Computed values

rhombohedral CoGe(BO₃)₂ [R3̄, #148] by r2SCAN+U (remark: without LO-TO splitting) → top optical phonon 1248 cm-1
monoclinic BaCo₃(P₂O₇)₂ [P2₁/c, #14] by r2SCAN+U (remark: without LO-TO splitting) → top optical phonon 1209 cm-1
CaAu2F12 [P-4m2] by r2SCAN+rVV10 (remark: has imaginary modes; without LO-TO splitting) → top optical phonon 657 cm-1
pseudocubic Si3P4 [P-43m] by r²SCAN (remark: without LO-TO splitting) → top optical phonon 516 cm-1; vs measured: Si3P4 (P-43m): highest zone-centre phonon = 494 cm⁻¹ (nanostructure, infrared absorption)
tetragonal ZrOS [P4/nmm, #129] by r²SCAN (remark: without LO-TO splitting) → top optical phonon 571 cm-1
hexagonal YInSeS [P6̄m2, #187] by r2SCAN+rVV10 (remark: without LO-TO splitting) → top optical phonon 287 cm-1
cubic cobalt manganese selenide (Co₃MnSe₄) [P4̄3m, #215] by r²SCAN (remark: without LO-TO splitting) → top optical phonon 277 cm-1
Ca3ZnAl4O10 [Pca21] by r²SCAN (remark: without LO-TO splitting) → top optical phonon 937 cm-1
YHSe [P-6m2] by r²SCAN (remark: without LO-TO splitting) → top optical phonon 1072 cm-1
rhombohedral rubidium ytterbium oxide (RbYbO₂) [R3̄m, #166] by r²SCAN (remark: without LO-TO splitting) → top optical phonon 485 cm-1
triclinic LuMoO₄Br [P1̄, #2] by r²SCAN (remark: without LO-TO splitting) → top optical phonon 965 cm-1
trigonal MgCoTeO₆ [P3̄1c, #163] by r2SCAN+U (remark: without LO-TO splitting) → top optical phonon 712 cm-1
monoclinic Cu₂CdGeSe₃S [Cm, #8] by r²SCAN (remark: without LO-TO splitting) → top optical phonon 337 cm-1
rock salt LaSb [Fm3̄m, #225] by r2SCAN+rVV10 (remark: without LO-TO splitting) → top optical phonon 121 cm-1
trigonal LaGeSbO₆ [P312, #149] by r²SCAN (remark: without LO-TO splitting) → top optical phonon 704 cm-1
A-site-ordered perovskite LaCu₃Ru₄O₁₂ by r²SCAN (remark: without LO-TO splitting) → top optical phonon 587 cm-1
tetragonal PrOI [P4/nmm, #129] by r2SCAN+rVV10 (remark: without LO-TO splitting) → top optical phonon 478 cm-1
cubic Ca₃Mo₂Si₃O₁₂ [Ia3̄d, #230] by PBEsol+U (remark: without LO-TO splitting) → top optical phonon 977 cm-1
BaCr(PO4)2 [P-3] by r2SCAN+U (remark: without LO-TO splitting) → top optical phonon 1138 cm-1
monoclinic sodium titanium vanadium sulfide (NaTiVS₄) [Cm, #8] by r²SCAN (remark: without LO-TO splitting) → top optical phonon 400 cm-1
β-GeSe₂ by r2SCAN+rVV10 (remark: without LO-TO splitting) → top optical phonon 334 cm-1
tetragonal barium europium platinum oxide (BaEu₂PtO₅) [P4̄b2, #117] by r²SCAN (remark: without LO-TO splitting) → top optical phonon 652 cm-1
La6Mg22Al [Fm-3m] by r²SCAN (remark: without LO-TO splitting) → top optical phonon 303 cm-1
monoclinic barium yttrium aluminum sulfide (BaYAlS₄) [P2₁/m, #11] by r2SCAN+rVV10 (remark: has imaginary modes; without LO-TO splitting) → top optical phonon 503 cm-1
rhombohedral RbIO₃ [R3m, #160] by r²SCAN (remark: without LO-TO splitting) → top optical phonon 754 cm-1
orthorhombic Cs₂LiAsO₄ [Cmc2₁, #36] by r²SCAN (remark: without LO-TO splitting) → top optical phonon 844 cm-1
tetragonal Fe-Co-Al compound Fe₃Co₄Al [P4/mmm, #123] by r²SCAN (remark: without LO-TO splitting) → top optical phonon 361 cm-1
monoclinic Sn₂TeS₃ [C2/m, #12] by r2SCAN+rVV10 (remark: without LO-TO splitting) → top optical phonon 312 cm-1
orthorhombic Au₂(SeO₃)₂(SeO₄) [Cmc2₁, #36] by r2SCAN+rVV10 (remark: without LO-TO splitting) → top optical phonon 968 cm-1
monoclinic lanthanum yttrium selenide (LaY₃Se₆) [P2₁/m, #11] by r2SCAN+rVV10 (remark: without LO-TO splitting) → top optical phonon 234 cm-1
monoclinic bismuth indium gallium sulfide (BiIn₂GaS₆) [P2₁/m, #11] by r2SCAN+rVV10 (remark: without LO-TO splitting) → top optical phonon 400 cm-1
triclinic C₁₄H₂₆CoO₆ [P1̄, #2] by r2SCAN+rVV10 (remark: without LO-TO splitting) → top optical phonon 3298 cm-1